Calculated properties

| formula | space group | system | functional | average volume per atom [Å^3/atom] | experiment |
|---|---|---|---|---|---|
| rhombohedral SnTiC2 | R-3m | - | DFT-PBEsol | 11.6 | - |
| kalsilite KAlSiO4 | P31c | under biaxial strain of -2% in the (0001) plane | PET-OMat-S (machine-learned potential) | 14.5 | unstrained KAlSiO4 (P31c): volume 14.32 Å³/atom (diffraction) |
| rhombohedral ZnSiN2 | R3m | external pressure of 5 GPa | DFT-PBEsol | 10.2 | - |
| orthorhombic RuCoIrSi6 | Imm2 | - | DFT-PBEsol | 14.1 | - |